Calculations on (SF₃)(BF₄) (trifluorosulfonium tetrafluoroborate) [P2₁2₁2₁] (element: S) with the Bethe-Salpeter equation for an X-ray absorption spectrum (on r²SCAN's bands) yield a Bethe–Salpeter S 1s photoabsorption cross section at the lowest-energy peak of 1.49 Mb.
With DFT (r2SCAN), we obtain for LiCuSi [P63/mmc] a net magnetic moment μ of 0.00 μB/atom.
With DFT (r2SCAN), we obtain for NaZnSb [Pnma] a density of 4.98 g/cm³, an energy relative to the most stable decomposition products of -62 meV/atom and an atomization energy per atom of 2.12 eV/atom.
With r²SCAN with the gap of HSE06, with independent particles, we obtain for AlHfNbO₆ [P4₂nm] (gap: HSE06, wavelength: 193, period: 100, width: 30, height: 150) a refractive index n of the film at 193 nm of 1.87 and a k (film, λ = 193 nm) of 1.30.
With DFT-PBEsol, we obtain for Ta₉IrSb₂ [P3̄] a room-temperature resistivity of 291.8 micro-ohm cm.
Calculations on PON (phosphoryl nitride) [Cc] with DFT (r2SCAN) yield an a-axis lattice thermal conductivity at 300 K (r2SCAN, phonon BTE) of 4.15 W/(m K), a component of the lattice thermal conductivity tensor along b at 300 K (DFT-r2SCAN, BTE) of 2.36 W/(m K), a lattice contribution to the c-axis thermal conductivity at 300 K from Boltzmann transport theory at the r2SCAN level of 4.38 W/(m K), a phonon mean free path at 50% cumulative lattice thermal conductivity at 300 K (BTE, r2SCAN) of 3.5 nm, a Tr(κ_L)/3 of the isotopically pure material at 300 K (BTE, r2SCAN functional) of 3.64 W/(m K) and a four-phonon (4ph) share of scattering among the phonons responsible for heat transport at 300 K from the Peierls–Boltzmann equation in r2SCAN of 26.0 %.
Calculations on CaHf₅TiTaCo₇Sb₈ [R3m] (temperature: 300) with Boltzmann equation in PET-MAD, on a structure that the potential relaxed and DFT didn't yield a relative coherence contribution to the lattice thermal conductivity at 300 K (BTE, machine-learned potential) of 4.06 %, a MLIP-BTE ratio of four-phonon to total scattering for heat-conducting modes at T = 300 K of 2.9 %, a κ-weighted median phonon MFP (MLIP, BTE, 300 K) of 42.7 nm, an a-axis lattice thermal conductivity at 300 K (BTE, machine-learned potential) of 8.00 W/(m K), a BTE-calculated LTC along the b axis at 300 K using a machine-learning force field (MLFF) of 8.00 W/(m K) and a lattice thermal conductivity along the c axis at 300 K (BTE, MLIP) of 2.55 W/(m K).
Calculations on LaY₃BiTe₃ [Pm3̄m] with DFT (r2SCAN) yield a bulk modulus of 62 GPa.
With hybrid DFT (HSE06), we obtain for Ba₃LaAlGeO₈ [Pc] a calculated band gap of 5.57 eV.
With DD-RSH-CAM with spin-orbit coupling, we obtain for ZnBe₂Se₃ [I4̄m2] a calculated excess of the smallest direct bandgap over the fundamental bandgap at the DD-RSH-CAM level of 0.31 eV.
With Boltzmann equation in PET-MAD, on a structure that the potential relaxed and DFT didn't, we obtain for CaV₂O₆ (calcium metavanadate) [C2/m] (temperature: 300) a relative coherence contribution to the lattice thermal conductivity at 300 K (BTE, machine-learned potential) of 14.30 %, a MLIP-BTE ratio of four-phonon to total scattering for heat-conducting modes at T = 300 K of 22.5 %, a κ-weighted median phonon MFP (MLIP, BTE, 300 K) of 3.0 nm, an a-axis lattice thermal conductivity at 300 K (BTE, machine-learned potential) of 1.63 W/(m K), a BTE-calculated LTC along the b axis at 300 K using a machine-learning force field (MLFF) of 5.13 W/(m K) and a lattice thermal conductivity along the c axis at 300 K (BTE, MLIP) of 2.55 W/(m K).
With DFT (r2SCAN), we obtain for MoPt₂ [Immm] a volume per atom of 15.1 Å³ per atom. Experiment gives it a volume of 15.06 Å³/atom (diffraction).